Calculated properties

When monoclinic O7Si2SnZr (space group C2) is calculated with LAK, the calculated smallest direct gap is 3.536 eV.

We ran GGA-PBEsol on triclinic ordered Na2SnSe1.5S0.5Te (space group P1) and found that its calculated smallest direct gap is 1.553 eV.

We ran HSE06 on thortveitite-type In2Ge2O7 (space group C2/m) (+3.6% shear strain between [100] and [010]) and found that its calculated smallest direct gap is 3.878 eV, its E_strain is 2.688 meV per atom and its σ_shear is 1.844 GPa. In the lab, unstrained In2Ge2O7 (C2/m) shows a band gap of 4.43 eV.

When cubic CaH6IrLi (space group F-43m) is calculated with GGA-PBEsol, the calculated smallest direct gap is 3.338 eV.

We ran HISS on orthorhombic ordered Cd0.25Zn0.75O (space group Amm2) and found that its calculated smallest direct gap is 2.764 eV. Experimentally, Cd0.25Zn0.75O (alloy, P63mc) has a band gap of 2.46 eV (film, near-band-edge luminescence).

When wolframite-type ScNbO4 (space group P2/c) is calculated with evGW0@r2SCAN, the calculated smallest direct gap is 5.618 eV. When it is measured, the optical gap is 4.8 eV (from a fit with excitons, not a Tauc plot, at room temperature, by diffuse reflectance, on a powder).

We ran optB86b-vdW on trigonal SeZn (space group P3m1) (cell parameters taken from ZnS) and found that its calculated smallest direct gap is 1.892 eV. When unstrained SeZn (zincblende, F-43m) is measured, the band gap is 2.67 eV.

We ran HISS on tetragonal ordered BeSn0.5Si0.5As2 (space group I-4) ((110) biaxial strain, ε_∥ = +1.6%, ε_⊥ = 0) and found that its calculated smallest direct gap is 1.906 eV, its E_strain is 6.394 meV per atom and its mean in-plane normal stress in the tension-positive convention is 3.062 GPa.

When rhombohedral BeCs2K2Sb2 (space group R-3m) (cell parameters taken from Cs2K2BeAs2) is calculated with optB88-vdW, the calculated smallest direct gap is 1.285 eV.

When B8 BeS is calculated with HSE03, the calculated smallest direct gap is 4.258 eV.

We ran HSE06 on monoclinic BiGaS3 (space group P21/m) and found that its calculated smallest direct gap is 2.485 eV.

When trigonal B2GaNP2 (space group P3m1) is calculated with TASK, the calculated smallest direct gap is 1.525 eV.

We ran LDA on Pb5CdS5Se (space group P3m1) (+2% uniaxial strain along [0001], other dimensions held) and found that its calculated smallest direct gap is 0.666 eV.

When orthorhombic Ba5P4 (space group Cmce) (under biaxial strain of +1.5% in the (001) plane) is calculated with HSE06, the calculated smallest direct gap is 1.789 eV.

When wurtzite-stannite Cu2S4SiZn (under an applied pressure of 10 GPa) is calculated with DSH, the calculated smallest direct gap is 3.579 eV. In the lab, Cu2S4SiZn (wurtz-stannite, Pmn21) at ambient pressure shows a smallest direct gap of 3.48 eV (single crystal, E parallel to c, extrapolated to 0 K, piezoreflectance).

We ran r²SCAN on hexagonal AlGa2N3 (space group P63mc) and found that its calculated smallest direct gap is 2.995 eV. Experiment gives AlGa2N3 (alloy, P63mc) a band gap of 4.09 eV (film, photoluminescence peak).

We ran r²SCAN on hexagonal CsS2Sc (space group P63/mmc) and found that its calculated smallest direct gap is 2.929 eV.

When rhombohedral BiNa2O6Ta (space group R3) (under an applied pressure of 8 GPa) is calculated with HSE06, the calculated smallest direct gap is 3.563 eV.

We ran HSE06+D3(BJ) on 1T-HfSe2 (space group P-3m1) (uniaxial strain ε = +1% along [0001]) and found that its calculated smallest direct gap is 2.243 eV. As measured, unstrained HfSe2 (1T, P-3m1) has a smallest direct gap of 2.02 eV (reflectivity).

We ran HSE06 on monoclinic I3PZn3 (space group Pm) and found that its calculated smallest direct gap is 3.020 eV.

When trigonal As2MgO6 (space group P-31m) (uniaxial strain ε = -1.6% along [11-20]) is calculated with r²SCAN, the calculated smallest direct gap is 4.337 eV.

When hexagonal BN (under an applied pressure of 2 GPa) is calculated with DD-RSH-CAM, the calculated smallest direct gap is 6.894 eV. Measurements on BN (hexagonal layered, P63/mmc) find a smallest direct gap of 6.36 eV (film, 300 K, photocurrent excitation spectroscopy).

When orthorhombic Cu2Se2SiTe2Zn (space group Fmm2) (ε = +2% along [001], all other strain components zero) is calculated with HISS, the calculated smallest direct gap is 1.371 eV, the E_strain is 2.512 meV per atom and the uniaxial tensile stress (negative in compression) is 1.665 GPa.

When orthorhombic Al6AsP5 (space group C222) (uniaxial strain ε = +2.4% along [010]) is calculated with GGA-PBEsol, the calculated smallest direct gap is 1.312 eV.

When rhombohedral ordered Mg0.5Zn0.5O (space group R3m) ((0001) biaxial strain, ε_∥ = +2%, ε_⊥ = 0) is calculated with HSE06@PBE, the calculated smallest direct gap is 3.329 eV. Experimentally, Mg0.5Zn0.5O (alloy, P63mc) has a band gap of 4.5 eV (film).

We ran HSE06+D3(BJ) on 4H-SnS2 (space group P63mc) (at 4 GPa) and found that its calculated smallest direct gap is 2.240 eV. In the lab, SnS2 (P-3m1) at ambient pressure shows a smallest direct gap of 2.88 eV (optical measurement).

We ran DD-r2SCANH on cubic C4CuInN4 (space group P-43m) and found that its calculated smallest direct gap is 6.751 eV.

We ran vdW-DF2 on Sc4Al3N7 (space group R-3m) and found that its calculated smallest direct gap is 1.295 eV.

We ran HSE06 on orthorhombic HgMg2STe2 (space group Imm2) and found that its calculated smallest direct gap is 1.759 eV.

When trigonal ordered Ba0.5Sr0.5CaOTe (space group P3m1) (under biaxial strain of +1.2% in the (0001) plane) is calculated with GGA-PBEsol, the calculated smallest direct gap is 1.921 eV.

When rhombohedral ordered Hg0.25Zn0.75Se0.5Te0.5 (space group R3m) (uniaxial strain ε = +2% along [1-100]) is calculated with CAM-B3LYP+SOC, the calculated smallest direct gap is 2.432 eV, the E_strain is 2.196 meV per atom and the uniaxial tensile stress (negative in compression) is 1.289 GPa.

We ran WC on monoclinic CuLaS3Sn (space group P21/m) and found that its calculated smallest direct gap is 1.535 eV.